Relaxed structures from a DFT study of interstitial Ti in ZrSiO4 (I41/amd)

They can include metastable forms and reference structures, such as a clean host or a free molecule. Learned potentials proposed many of the starting structures, and made any amorphous part.

A periodic cell (O168Si42TiZr42, charge +3, atomic moments summing to 0.9 μB), relaxed in r2SCAN with forces of up to 0.15 eV/Å left:
253
Lattice="-13.2452 0 5.988 -6.6226 -13.2452 0 3.3113 3.3113 14.9701" pbc="T T T"
O -4.5 -8.268 0.317
Si -3.329 -4.982 0.772
O -6.627 -12.808 1.175
O -6.609 -10.37 1.175
O -9.928 -12.836 1.825
O -3.315 -6.203 1.83
O -3.329 -3.761 1.83
Zr -3.312 -1.684 2.244
Si -6.618 -11.59 2.251
Si -6.6 -4.983 2.253
O -7.753 -8.312 2.691
O -5.347 -8.277 2.667
O -5.407 -1.671 2.666
O -1.221 -1.66 2.666
O -12.014 -11.611 3.31
O -7.848 -11.575 3.313
O -7.817 -4.975 3.344
O -5.39 -4.979 3.323
Si -6.624 -1.663 3.742
Zr -9.929 -11.65 3.764
Si -6.528 -8.283 3.77
Zr -3.306 -4.981 3.755
Zr -9.839 -4.922 3.801
O -9.897 -7.069 4.13
O -9.896 -9.508 4.175
O -3.289 -7.065 4.175
O -9.962 -2.871 4.18
O -3.317 -2.891 4.166
O -3.319 -0.459 4.165
O -13.177 -9.479 4.775
O -6.575 -9.502 4.828
O -6.586 -7.055 4.82
O -13.263 -7.013 4.786
O -6.631 -2.882 4.814
O -6.623 -0.437 4.808
O -0.015 -0.437 4.815
Zr -13.241 -11.594 5.233
Zr -6.615 -11.59 5.245
Si -9.913 -8.266 5.243
Si -3.331 -1.678 5.238
Si -9.948 -1.64 5.247
Zr -13.301 -4.962 5.336
Zr -6.595 -4.966 5.264
O -11.165 -4.977 5.597
O -17.772 -11.589 5.664
O -15.334 -11.579 5.657
O -11.147 -11.593 5.654
O -8.713 -11.605 5.659
O -8.732 -4.957 5.668
O -4.53 -4.972 5.665
O -2.095 -4.967 5.672
O -15.3 -8.281 6.299
O -11.145 -8.259 6.291
O -8.697 -8.265 6.308
O -4.517 -8.278 6.318
O -8.724 -1.653 6.307
O -4.548 -1.662 6.306
O -2.113 -1.66 6.311
O -11.164 -1.64 6.319
Si -16.55 -11.589 6.737
Si -9.932 -11.589 6.735
Zr -13.219 -8.291 6.74
Si -9.971 -4.965 6.731
Si -3.315 -4.964 6.741
Zr -6.636 -1.654 6.727
Zr -13.244 -1.643 6.748
Zr -6.608 -8.28 6.751
O -13.238 -10.368 7.143
O -6.624 0.44 7.148
O -6.629 -10.371 7.161
O -13.244 -6.183 7.173
O -6.631 -6.184 7.162
O -13.253 -3.757 7.174
O -6.633 -3.748 7.161
O 0.002 0.433 7.16
O -16.548 -10.367 7.806
O -9.93 -10.362 7.798
O -9.967 -6.184 7.798
O -3.322 -6.182 7.814
O -9.979 -3.744 7.798
O -3.333 -3.745 7.808
O -9.931 0.437 7.809
O -3.317 0.438 7.806
Si -13.243 -11.588 8.223
Zr -16.51 -8.286 8.243
Zr -9.918 -8.276 8.234
Zr -3.306 -8.258 8.234
Si -6.645 -4.966 8.235
Zr -9.938 -1.652 8.233
Zr -3.335 -1.653 8.224
Si -0.003 1.656 8.232
Si -13.248 -4.97 8.26
O -12.01 -8.281 8.649
O -7.851 -1.657 8.644
O -5.412 -1.655 8.648
O -14.436 -8.282 8.654
O -7.836 -8.272 8.665
O -5.397 -8.274 8.666
O -12.027 -1.652 8.665
O -1.249 -1.66 8.655
O -18.646 -11.598 9.31
O -14.459 -11.584 9.299
O -12.026 -11.585 9.299
O -14.469 -4.973 9.319
O -12.029 -4.964 9.323
O -7.862 -4.968 9.31
O -5.431 -4.967 9.315
O -1.219 1.652 9.307
O 1.221 1.667 9.301
Zr -16.551 -11.589 9.727
Zr -9.935 -11.588 9.72
Si -13.221 -8.277 9.732
Si -6.618 -8.275 9.738
Zr -9.947 -4.964 9.734
Zr -3.352 -4.962 9.727
Si -13.251 -1.657 9.731
Si -6.633 -1.658 9.706
Si -0.036 -1.656 9.723
O -9.929 -9.498 10.149
O -3.318 -2.88 10.147
O -3.307 -0.435 10.144
O -16.54 -9.502 10.158
O -9.93 -7.051 10.16
O -3.313 -7.044 10.164
O -9.91 -2.876 10.165
O -9.902 -0.434 10.168
O -13.232 -9.498 10.803
O -6.616 -9.494 10.812
O -13.227 -7.061 10.806
O -6.623 -7.058 10.819
O -13.254 -2.874 10.807
O -6.633 -2.872 10.794
O -6.626 -0.445 10.793
O 0.008 -0.444 10.8
Zr -13.248 -11.577 11.211
Si -16.541 -8.284 11.234
Si -9.931 -8.28 11.221
Si -3.312 -8.257 11.239
Zr -13.252 -4.97 11.233
Zr -6.64 -4.98 11.224
Si -9.909 -1.656 11.23
Si -3.305 -1.656 11.203
Zr -0.004 1.661 11.222
O -15.328 -11.574 11.645
O -2.094 1.646 11.645
O -17.771 -11.584 11.653
O -4.558 -4.971 11.667
O -2.112 -4.953 11.661
O -11.159 -4.943 11.669
O -8.711 -4.947 11.677
O -4.542 1.627 11.653
O 2.092 1.655 11.662
O -15.325 -8.285 12.308
O -11.147 -8.296 12.3
O -8.716 -8.286 12.303
O -4.53 -8.268 12.312
O -4.523 -1.661 12.271
O -2.094 -1.665 12.292
O -11.153 -1.647 12.29
O -8.717 -1.663 12.362
Zr -6.578 -1.652 12.634
Si -16.546 -11.563 12.712
Zr -13.242 -8.286 12.722
Zr -6.621 -8.286 12.73
Si -3.333 -4.97 12.73
Si -9.939 -4.949 12.73
Zr -13.296 -1.652 12.701
Zr -0.035 -1.646 12.731
Si -3.314 1.63 12.713
O -13.244 -10.39 13.143
O -13.283 -6.191 13.144
O -0.016 0.427 13.148
O -6.627 -10.374 13.151
O -6.667 -6.175 13.182
O -13.277 -3.742 13.151
O -6.59 -3.709 13.178
O -6.679 0.391 13.173
O -16.549 -10.359 13.801
O -9.936 -10.399 13.791
O -9.965 -6.197 13.792
O -3.299 -6.186 13.804
O -3.325 -3.749 13.803
O -9.915 0.45 13.777
O -3.301 0.414 13.79
O -9.943 -3.753 13.85
Zr -9.933 -8.34 14.194
Zr -3.307 -8.287 14.225
Si -13.333 -4.97 14.201
Si -6.582 -4.948 14.223
Zr -3.282 -1.661 14.209
Zr -10.06 -1.589 14.151
Si -6.632 1.641 14.218
Si -0.001 1.648 14.22
O -14.461 -8.279 14.647
O -12.015 -8.266 14.649
O -1.223 -1.67 14.649
O -12.072 -1.646 14.61
O -5.392 -1.575 14.558
O -7.85 -8.295 14.651
O -5.404 -8.285 14.651
O -7.894 -1.838 14.977
O -14.517 -4.959 15.302
O -12.11 -4.995 15.28
O -5.386 -5.028 15.317
O -7.835 -4.823 15.314
O -7.843 1.636 15.305
O -5.406 1.644 15.285
O -1.22 1.644 15.294
O 1.227 1.629 15.283
Si -13.241 -8.263 15.715
Si -6.625 -8.322 15.713
Zr -10.136 -5.133 15.658
Zr -3.243 -4.982 15.707
Si -6.436 -1.554 15.739
Zr -3.311 1.631 15.719
Zr -9.944 1.719 15.714
O -9.938 -9.528 16.134
O -9.911 -7.099 16.146
O -3.329 -2.889 16.147
O -3.324 -0.459 16.143
O -10.065 -0.389 16.094
O -16.554 -9.477 16.153
O -10.227 -2.845 16.166
Ti -8.311 -3.178 16.393
O -13.238 -9.481 16.789
O -6.642 -7.089 16.787
O -13.248 -7.046 16.791
O -13.229 -2.875 16.786
O -6.381 -2.885 16.756
O -6.498 -0.409 16.838
Si -9.928 -8.329 17.221
Zr -13.302 -4.968 17.23
Si -10.125 -1.533 17.199
Zr -6.618 1.707 17.217
Zr -6.414 -5.123 17.291
O -11.152 -5.019 17.622
O -8.696 -4.801 17.606
O -8.715 1.639 17.629
O -4.536 1.654 17.642
O -8.658 -1.858 17.903
O -15.334 -8.276 18.294
O -11.15 -8.284 18.283
O -11.163 -1.554 18.386
Zr -13.244 -8.266 18.72
Si -9.942 -4.935 18.706
Si -9.927 1.646 18.715
O -13.248 -6.175 19.131
O -13.224 -3.74 19.132
O -6.63 2.88 19.132
O -9.877 0.396 19.761
O -9.933 2.858 19.793
Si -13.214 -4.961 20.207
O -12.043 -1.662 20.665

A periodic cell (O64Si16TiZr16, charge +3, atomic moments summing to 0.9 μB), relaxed in r2SCAN with forces of up to 0.38 eV/Å left:
97
Lattice="6.6226 -6.6226 5.988 6.6226 6.6226 5.988 -6.6226 -6.6226 5.988" pbc="T T T"
O -1.189 -1.629 2.676
O 1.229 -1.606 2.655
Si 0.036 -1.605 3.732
Zr 3.277 1.653 3.736
O 3.258 -2.889 4.172
O 3.33 -0.442 4.166
O 0.02 -2.831 4.788
O 0.025 -0.412 4.809
Zr -0.152 -4.822 5.155
Si 3.326 -1.661 5.243
O -2.14 -4.971 5.631
O 4.535 -4.846 5.585
O 2.078 1.669 5.644
O -4.551 -4.969 5.655
O 4.519 1.666 5.681
O 2.035 -4.992 5.829
O 2.111 -1.672 6.32
O 4.559 -1.67 6.305
Si -3.346 -4.962 6.735
Si 3.442 -4.831 6.727
Zr 0.016 -1.61 6.737
Zr 6.643 -1.619 6.729
Si 3.289 1.644 6.724
Zr 6.646 5.003 6.715
Ti 1.575 -6.636 6.82
O 6.581 -6.147 7.13
O -0.097 -3.694 7.114
O -0.206 -6.11 7.212
O 6.592 -3.7 7.151
O 6.644 0.466 7.151
O 6.633 2.904 7.17
O 3.321 -6.221 7.655
O -3.307 -6.176 7.813
O -3.324 -3.733 7.78
O 3.292 0.438 7.804
O 3.272 2.856 7.818
O 3.412 -3.725 7.858
Zr -3.355 -8.26 8.248
Si 6.598 -4.934 8.21
Zr 3.331 -1.615 8.237
Si 6.633 1.677 8.226
Zr 3.454 -8.411 8.296
Si -0.105 -4.82 8.263
O 1.205 -8.063 8.497
O 1.228 -1.647 8.644
O -1.237 -8.349 8.657
O -1.221 -1.628 8.653
O 7.871 -1.624 8.683
O 5.426 -1.511 8.721
O 1.243 -4.981 9.146
O 5.37 -4.994 9.281
O 7.814 -4.936 9.289
O 5.385 1.672 9.286
O 7.822 1.669 9.347
O -1.254 -4.854 9.362
Si 0.025 -8.212 9.685
Si 0.008 -1.63 9.718
Zr 3.263 1.631 9.721
Zr 9.955 1.671 9.654
Zr 3.313 -4.929 9.776
Si 6.668 -1.599 9.763
O 3.31 -7.061 10.098
O 9.977 -2.879 10.105
O 3.272 -0.424 10.148
O 3.306 -9.493 10.155
O 3.28 -2.864 10.156
O 9.953 -0.398 10.228
O 0.126 -9.453 10.724
O -0.008 -7.004 10.76
O 0.033 -2.857 10.787
O 6.544 -2.869 10.785
O -0.016 -0.41 10.791
O 6.799 -0.428 10.963
Zr 0.022 -11.548 11.201
Si 3.312 -8.248 11.22
Zr 6.617 -4.995 11.189
Zr -0.029 -4.929 11.25
Si 10.048 -1.702 11.18
Si 3.23 -1.642 11.206
O 2.084 -4.96 11.616
O 4.524 -4.954 11.646
O 8.769 -1.741 12.248
O 4.541 -8.25 12.274
O 2.098 -8.235 12.292
O 11.189 -1.728 12.316
O 2.052 -1.628 12.3
O 4.442 -1.63 12.287
Si 3.293 -4.958 12.707
Zr 6.363 -1.894 12.711
O 6.62 -6.205 13.127
O 6.644 -3.814 13.136
O 3.293 -6.168 13.794
O 3.295 -3.732 13.776
Zr 3.325 -8.278 14.186
Si 6.62 -5.025 14.218
O 5.396 -4.966 15.265
O 7.834 -4.989 15.281

A periodic cell (O64Si16TiZr16, charge +4), relaxed in HSE06 with forces of up to 0.28 eV/Å left:
97
Lattice="6.6226 -6.6226 5.988 6.6226 6.6226 5.988 -6.6226 -6.6226 5.988" pbc="T T T"
O -1.187 -1.827 2.644
O 1.263 -1.825 2.62
Si 0.102 -1.835 3.708
Zr 3.409 1.644 3.752
O 3.312 -0.477 4.15
O 3.316 -2.914 4.176
O -0.153 -0.342 4.377
O 0.06 -2.883 4.893
Si 3.309 -1.683 5.232
Zr 0.02 -5.02 5.252
O -2.232 -4.961 5.56
O 4.517 -4.957 5.603
O 2.101 1.597 5.588
O 4.548 1.617 5.645
O 2.091 -5.06 5.715
O -4.807 -5.086 6.338
O 4.527 -1.694 6.308
O 2.073 -1.637 6.293
Si 3.342 -4.952 6.73
Zr 6.635 -1.667 6.697
Si 3.305 1.578 6.663
Zr 6.687 4.818 6.666
Si -3.208 -4.996 6.823
Zr 0.018 -1.724 6.833
O -0.051 -6.202 7.126
O 6.515 -3.767 7.055
O 6.651 0.399 7.146
O 6.642 2.808 7.123
O -0.003 -3.793 7.174
O 6.493 -6.29 7.439
Si 7.41 -4.919 7.694
O 3.289 2.799 7.74
O 3.608 -6.214 7.801
O 3.256 -3.77 7.829
O -3.159 -3.741 7.824
O 3.336 0.406 7.772
O -3.105 -6.208 7.874
Zr 3.183 -8.463 8.134
Si 0.008 -5.014 8.231
Zr 3.337 -1.658 8.193
Si 6.662 1.607 8.218
Zr -3.255 -8.311 8.252
O -1.185 -8.331 8.616
O 1.23 -8.21 8.625
O 5.403 -1.655 8.64
O 7.849 -1.718 8.595
O -1.185 -1.643 8.669
O 1.235 -1.647 8.662
Ti 5.236 -6.459 8.864
O 7.962 -4.882 9.178
O 1.245 -5.072 9.285
O -1.156 -4.977 9.349
O 7.841 1.642 9.33
O 5.435 1.666 9.277
O 5.303 -4.822 9.424
Zr 3.403 1.632 9.598
Si 0.008 -8.273 9.697
Si 6.64 -1.669 9.683
Si 0.027 -1.642 9.749
Zr 9.906 1.633 9.704
Zr 3.168 -4.743 9.868
O 3.585 -7.062 10.049
O 3.262 -9.516 10.102
O 9.962 -2.886 10.14
O 9.957 -0.451 10.134
O 3.279 -2.771 10.163
O 3.282 -0.358 10.15
O 0.05 -9.513 10.732
O -0.01 -7.086 10.796
O 0.071 -2.894 10.792
O 6.652 -2.867 10.791
O 6.638 -0.449 10.767
O 0.008 -0.439 10.855
Zr -0.138 -11.542 11.044
Si 3.391 -8.289 11.182
Zr -0.009 -5.024 11.228
Zr 6.653 -4.88 11.213
Si 9.969 -1.669 11.201
Si 3.32 -1.551 11.239
O 2.1 -4.955 11.671
O 4.539 -4.921 11.687
O 2.147 -8.245 12.223
O 4.598 -8.289 12.266
O 8.734 -1.662 12.28
O 11.168 -1.705 12.305
O 2.117 -1.569 12.318
O 4.55 -1.644 12.278
Zr 6.606 -1.659 12.679
Si 3.333 -4.97 12.756
O 6.673 -6.204 13.046
O 6.72 -3.764 13.117
O 3.306 -6.196 13.803
O 3.305 -3.76 13.82
Zr 3.333 -8.277 14.21
Si 6.684 -5.01 14.159
O 5.429 -4.995 15.207
O 7.865 -5.008 15.31

A periodic cell (O64Si16TiZr16, charge +3, net moment 1 μB), relaxed in HSE06:
97
Lattice="6.6226 -6.6226 5.988 6.6226 6.6226 5.988 -6.6226 -6.6226 5.988" pbc="T T T"
O 1.221 -1.49 2.635
O -1.223 -1.74 2.65
Si -0.019 -1.633 3.739
Zr 3.41 1.681 3.781
O 3.33 -0.46 4.122
O 3.331 -2.892 4.174
O 0.062 -2.865 4.781
O -0.036 -0.409 4.802
Zr 0.026 -4.97 5.208
Si 3.308 -1.649 5.243
O -2.088 -4.88 5.549
O 4.482 -4.982 5.635
O 2.084 1.635 5.574
O 2.078 -4.988 5.666
O 4.523 1.665 5.652
O -4.587 -5.172 6.021
O 2.087 -1.653 6.308
O 4.525 -1.643 6.311
Si 3.286 -4.976 6.748
Si -3.121 -4.878 6.742
Zr -0.004 -1.668 6.738
Zr 6.613 -1.642 6.739
Si 3.273 1.646 6.696
Zr 6.423 4.802 6.66
O -0.038 -6.19 7.139
O -0.016 -3.76 7.14
O 6.472 -3.738 7.112
O 6.626 0.42 7.136
O 6.663 2.838 7.14
O 6.349 -6.193 7.186
Ti -4.975 -6.473 7.476
O -3.055 -6.195 7.774
O 3.334 -6.19 7.823
O 3.311 -3.761 7.822
O -3.176 -3.738 7.85
O 3.28 0.439 7.782
O 3.268 2.86 7.778
Zr 3.28 -8.28 8.248
Si 0.009 -4.976 8.214
Si 6.418 -4.878 8.22
Zr 3.299 -1.667 8.225
Si 6.636 1.617 8.217
Zr -3.128 -8.443 8.302
O 1.239 -8.264 8.645
O 7.82 -1.689 8.638
O -1.157 -8.329 8.666
O 1.209 -1.653 8.655
O 5.385 -1.68 8.663
O -1.229 -1.643 8.652
O 7.885 -5.174 8.937
O -1.188 -4.982 9.326
O 1.218 -4.987 9.296
O 5.407 1.649 9.258
O 7.836 1.628 9.306
O 5.385 -4.88 9.413
Zr 3.354 1.647 9.623
Si 0.061 -8.294 9.743
Si 6.612 -1.681 9.727
Si -0.011 -1.649 9.72
Zr 9.902 1.608 9.743
Zr 3.269 -4.971 9.754
O 3.321 -7.084 10.148
O 9.877 -2.891 10.146
O 9.905 -0.456 10.147
O 3.25 -9.537 10.156
O 3.236 -2.865 10.181
O 3.334 -0.409 10.16
O 0.041 -9.514 10.803
O 0.013 -7.078 10.803
O -0.036 -2.892 10.788
O 6.669 -2.915 10.794
O -0.033 -0.459 10.841
O 6.598 -0.462 10.803
Zr -0.115 -11.562 11.18
Si 3.307 -8.304 11.223
Zr 0.016 -5.016 11.206
Si 9.857 -1.672 11.207
Si 3.316 -1.634 11.223
Zr 6.564 -4.975 11.329
O 2.081 -4.994 11.644
O 4.511 -4.974 11.693
O 2.098 -8.311 12.312
O 4.534 -8.302 12.286
O 4.519 -1.741 12.312
O 11.074 -1.707 12.284
O 8.679 -1.641 12.306
O 2.075 -1.49 12.326
Si 3.281 -5.005 12.733
Zr 6.638 -1.657 12.703
O 6.638 -6.184 13.169
O 6.649 -3.762 13.172
O 3.291 -6.202 13.814
O 3.255 -3.784 13.81
Zr 3.306 -8.265 14.209
Si 6.645 -4.976 14.254
O 5.394 -4.958 15.298
O 7.834 -4.987 15.375

A periodic cell (O64Si16TiZr16, charge +2, net moment 2 μB), relaxed in HSE06:
97
Lattice="6.6226 -6.6226 5.988 6.6226 6.6226 5.988 -6.6226 -6.6226 5.988" pbc="T T T"
O 1.192 -1.579 2.634
O -1.247 -1.739 2.662
Si -0.034 -1.652 3.737
Zr 3.387 1.672 3.751
O 3.316 -0.458 4.125
O 3.325 -2.889 4.177
O 0.039 -2.872 4.796
O -0.036 -0.42 4.796
Zr 0.022 -4.973 5.211
Si 3.303 -1.65 5.241
O -2.085 -4.866 5.545
O 4.482 -4.968 5.63
O 2.081 1.633 5.583
O 4.517 1.654 5.648
O 2.077 -4.985 5.665
O -4.584 -5.127 5.973
O 2.084 -1.653 6.307
O 4.52 -1.64 6.311
Si 3.289 -4.974 6.743
Si -3.139 -4.883 6.731
Zr -0.006 -1.667 6.736
Zr 6.613 -1.645 6.736
Si 3.275 1.643 6.698
Zr 6.459 4.834 6.67
O -0.028 -6.187 7.142
O -0.015 -3.757 7.147
O 6.484 -3.724 7.129
O 6.627 0.418 7.139
O 6.645 2.831 7.131
O 6.299 -6.161 7.192
Ti -4.976 -6.535 7.474
O -3.005 -6.164 7.767
O 3.324 -6.187 7.82
O 3.311 -3.758 7.816
O -3.187 -3.725 7.833
O 3.28 0.436 7.787
O 3.267 2.855 7.782
Zr 3.283 -8.282 8.237
Si 0.006 -4.974 8.219
Si 6.436 -4.883 8.231
Zr 3.302 -1.667 8.226
Si 6.63 1.622 8.216
Zr -3.164 -8.41 8.292
O 1.237 -8.268 8.649
O 7.823 -1.68 8.64
O -1.161 -8.323 8.663
O 1.212 -1.654 8.655
O 5.388 -1.672 8.665
O -1.225 -1.639 8.652
O 7.885 -5.13 8.981
O -1.187 -4.969 9.331
O 1.219 -4.984 9.298
O 5.401 1.645 9.258
O 7.831 1.633 9.306
O 5.384 -4.867 9.418
Zr 3.34 1.647 9.645
Si 0.049 -8.295 9.742
Si -0.008 -1.65 9.722
Si 6.615 -1.678 9.728
Zr 9.91 1.62 9.74
Zr 3.274 -4.974 9.751
O 3.317 -7.08 10.148
O 9.883 -2.891 10.143
O 9.907 -0.454 10.148
O 3.247 -9.531 10.155
O 3.26 -2.872 10.165
O 3.333 -0.421 10.167
O 0.035 -9.513 10.807
O 0.011 -7.076 10.803
O -0.032 -2.89 10.785
O 6.672 -2.909 10.795
O -0.019 -0.458 10.838
O 6.601 -0.458 10.802
Zr -0.093 -11.572 11.21
Si 3.304 -8.3 11.222
Zr 0.007 -5.004 11.21
Si 3.332 -1.653 11.225
Si 9.869 -1.673 11.209
Zr 6.576 -4.976 11.308
O 2.086 -4.989 11.644
O 4.516 -4.978 11.692
O 2.096 -8.303 12.31
O 4.532 -8.295 12.285
O 4.544 -1.74 12.3
O 11.078 -1.701 12.288
O 2.105 -1.583 12.327
O 8.681 -1.645 12.301
Si 3.286 -5 12.735
Zr 6.635 -1.658 12.714
O 6.638 -6.187 13.164
O 6.65 -3.767 13.169
O 3.29 -6.204 13.811
O 3.273 -3.791 13.819
Zr 3.306 -8.268 14.214
Si 6.642 -4.98 14.252
O 5.401 -4.968 15.303
O 7.836 -4.989 15.366

A periodic cell (O64Si16TiZr16, charge +1, net moment 1 μB), relaxed in HSE06 with forces of up to 0.24 eV/Å left:
97
Lattice="6.6226 -6.6226 5.988 6.6226 6.6226 5.988 -6.6226 -6.6226 5.988" pbc="T T T"
O -1.261 -1.736 2.687
O 1.192 -1.631 2.653
Si -0.034 -1.666 3.741
Zr 3.38 1.664 3.745
O 3.305 -0.443 4.146
O 3.32 -2.889 4.187
O 0.029 -2.878 4.812
O -0.031 -0.43 4.8
Zr 0.021 -4.979 5.213
Si 3.301 -1.651 5.239
O 4.482 -4.957 5.624
O -2.085 -4.866 5.554
O 2.078 1.638 5.592
O 4.513 1.652 5.649
O 2.075 -4.983 5.665
O -4.571 -5.127 5.94
O 2.083 -1.653 6.312
O 4.519 -1.639 6.312
Si 3.292 -4.973 6.737
Si -3.147 -4.894 6.739
Zr -0.007 -1.667 6.739
Zr 6.615 -1.642 6.729
Si 3.276 1.643 6.702
Zr 6.518 4.887 6.698
O -0.021 -6.181 7.142
O 6.508 -3.722 7.131
O 6.626 0.411 7.147
O 6.641 2.819 7.128
O 6.267 -6.157 7.186
O -0.018 -3.756 7.155
Ti -4.975 -6.552 7.476
O -2.972 -6.158 7.774
O 3.318 -6.181 7.82
O 3.314 -3.756 7.808
O -3.211 -3.722 7.831
O 3.28 0.434 7.788
O 3.267 2.853 7.787
Zr 3.292 -8.283 8.224
Si 0.003 -4.973 8.226
Si 6.444 -4.895 8.223
Zr 3.302 -1.667 8.224
Si 6.627 1.624 8.215
Zr -3.223 -8.357 8.264
O 7.823 -1.678 8.641
O -1.155 -8.306 8.653
O 1.246 -8.27 8.655
O 1.213 -1.654 8.651
O 5.388 -1.675 8.665
O -1.224 -1.639 8.651
O 7.87 -5.13 9.017
O -1.188 -4.959 9.337
O 1.221 -4.983 9.296
O 5.397 1.641 9.262
O 7.827 1.63 9.309
O 5.383 -4.866 9.408
Si 0.042 -8.288 9.734
Zr 3.275 -4.98 9.75
Si -0.005 -1.651 9.723
Si 6.616 -1.679 9.729
Zr 3.334 1.644 9.657
Zr 9.913 1.64 9.728
O 3.269 -2.879 10.149
O 9.887 -2.886 10.146
O 9.906 -0.45 10.146
O 3.248 -9.537 10.162
O 3.318 -7.08 10.15
O 3.328 -0.43 10.163
O 0.03 -9.509 10.804
O 0.012 -7.073 10.804
O -0.027 -2.891 10.775
O 6.671 -2.914 10.788
O 6.6 -0.458 10.8
O -0.008 -0.443 10.816
Zr -0.085 -11.581 11.215
Si 3.303 -8.301 11.221
Zr 0.006 -4.984 11.22
Si 3.33 -1.667 11.22
Si 9.876 -1.666 11.216
Zr 6.582 -4.979 11.296
O 2.092 -4.992 11.641
O 4.52 -4.981 11.688
O 2.095 -8.301 12.309
O 4.531 -8.297 12.285
O 4.557 -1.736 12.275
O 11.073 -1.684 12.298
O 2.104 -1.634 12.307
O 8.672 -1.646 12.295
Si 3.291 -4.997 12.736
Zr 6.625 -1.661 12.727
O 6.638 -6.189 13.162
O 6.651 -3.769 13.164
O 3.291 -6.212 13.803
O 3.277 -3.802 13.823
Zr 3.304 -8.264 14.219
Si 6.642 -4.979 14.249
O 5.405 -4.971 15.302
O 7.84 -4.985 15.357

A periodic cell (O64Si16TiZr16, net moment 2 μB), relaxed in HSE06:
97
Lattice="6.6226 -6.6226 5.988 6.6226 6.6226 5.988 -6.6226 -6.6226 5.988" pbc="T T T"
O -1.269 -1.74 2.698
O 1.177 -1.652 2.656
Si -0.033 -1.672 3.741
Zr 3.359 1.654 3.744
O 3.306 -2.895 4.203
O 3.314 -0.432 4.173
O 0.026 -2.88 4.821
O -0.037 -0.435 4.801
Zr 0.028 -4.981 5.215
Si 3.302 -1.653 5.242
O 4.493 -4.952 5.627
O -2.055 -4.857 5.57
O 2.08 1.636 5.614
O 2.081 -4.989 5.666
O 4.513 1.651 5.654
O -4.513 -5.032 5.819
O 2.083 -1.648 6.317
O 4.519 -1.648 6.319
Si 3.302 -4.974 6.733
Si -3.155 -4.87 6.726
Zr -0.009 -1.669 6.736
Zr 6.616 -1.654 6.721
Si 3.283 1.643 6.714
Zr 6.526 4.885 6.708
O -0.016 -6.182 7.144
O 6.534 -3.725 7.135
O 6.641 2.801 7.126
O 6.251 -6.154 7.214
O -0.009 -3.755 7.162
O 6.621 0.398 7.153
Ti -4.969 -6.535 7.441
O 3.313 -6.18 7.819
O -2.981 -6.128 7.764
O 3.309 -3.755 7.802
O -3.231 -3.711 7.834
O 3.291 0.433 7.797
O 3.27 2.852 7.796
Zr 3.297 -8.285 8.223
Si -0.002 -4.976 8.228
Si 6.462 -4.89 8.237
Zr 3.303 -1.667 8.224
Si 6.626 1.616 8.219
Zr -3.252 -8.34 8.253
O -1.147 -8.297 8.647
O -1.226 -1.654 8.643
O 7.822 -1.676 8.644
O 1.251 -8.275 8.66
O 1.209 -1.655 8.652
O 5.39 -1.679 8.664
O 7.839 -5.075 9.112
O -1.194 -4.959 9.337
O 1.218 -4.988 9.297
O 5.398 1.637 9.269
O 7.829 1.62 9.311
O 5.368 -4.859 9.398
Si 0.038 -8.295 9.734
Zr 3.275 -4.98 9.746
Si -0.013 -1.662 9.722
Si 6.614 -1.678 9.731
Zr 3.322 1.649 9.69
Zr 9.928 1.655 9.724
O 3.277 -2.882 10.133
O 9.905 -0.449 10.146
O 3.258 -9.524 10.157
O 3.316 -7.074 10.152
O 9.887 -2.886 10.152
O 3.331 -0.434 10.157
O 0.031 -9.513 10.806
O 0.012 -7.076 10.806
O -0.027 -2.904 10.766
O 6.663 -2.908 10.793
O 6.602 -0.455 10.798
O -0.036 -0.448 10.799
Zr -0.046 -11.606 11.236
Si 3.303 -8.296 11.221
Zr 0.002 -4.984 11.224
Si 3.327 -1.674 11.211
Si 9.874 -1.664 11.22
Zr 6.595 -4.98 11.269
O 2.093 -5 11.639
O 4.522 -4.985 11.68
O 2.095 -8.294 12.307
O 4.53 -8.299 12.284
O 2.099 -1.662 12.275
O 4.557 -1.73 12.259
O 11.064 -1.679 12.304
O 8.664 -1.647 12.295
Si 3.295 -5.001 12.733
Zr 6.61 -1.665 12.736
O 6.63 -6.194 13.153
O 6.648 -3.775 13.156
O 3.299 -6.221 13.796
O 3.278 -3.818 13.824
Zr 3.301 -8.266 14.226
Si 6.636 -4.985 14.241
O 5.409 -4.981 15.301
O 7.843 -4.998 15.334
